First-principles data

Q: What does PET-OMat-S (machine-learned potential) give for RuRh$_2$Co$_2$Al$_5$ (space group P2/m, monoclinic)?
A: The bulk modulus is 185 GPa.

Task: estimate the HSE06 result for a neutral Mo-on-Ir antisite in MoIrSi (space group Pnma) (24-atom cell, from the pure elements) (remark: doubtful: it includes the strain energy of another functional's geometry).
Answer: formation enthalpy 1.51 eV

Q: What does r2SCAN give for Au$_4$AgGa (space group P2/m, monoclinic)?
A: The electronic DOS in a window of about ±0.4 eV centered on the Fermi energy is 0.284 states/eV per atom.

Task: estimate the PBEsol result for Al$_2$ScCd (space group I4/mmm, tetragonal).
Answer: electronic DOS in a window of about ±0.4 eV centered on the Fermi energy 0.526 states/eV per atom

Q: What does PBEsol give for KBe$_2$BO$_3$F$_2$ (space group R32, rhombohedral)?
A: The theoretical largest energy gap near the Fermi level is 6.164 eV and the theoretical HOMO-LUMO gap is 6.164 eV.
In experiments on it, the optical gap is 8.43 eV (UV absorption edge).

Task: estimate the SOGGA result for Ti$_6$TaCo$_5$ (space group Immm, orthorhombic).
Answer: electronic DOS in a window of about ±0.4 eV centered on the Fermi energy 0.965 states/eV per atom, electron spin polarization in an energy window around E$_F$ 7.87 % and max. atomic spin moment m$_s$ 0.544 μB

Q: What does r2SCAN give for Cd$_5$S$_3$Se$_2$ (space group Cm, monoclinic)?
A: The V/N is 26.8 Å³/atom.

Task: estimate the r2SCAN result for P replacing S in AgCuS (space group Cmcm, orthorhombic) (substitution level 1/8).
Answer: energy of substitution 0.68 eV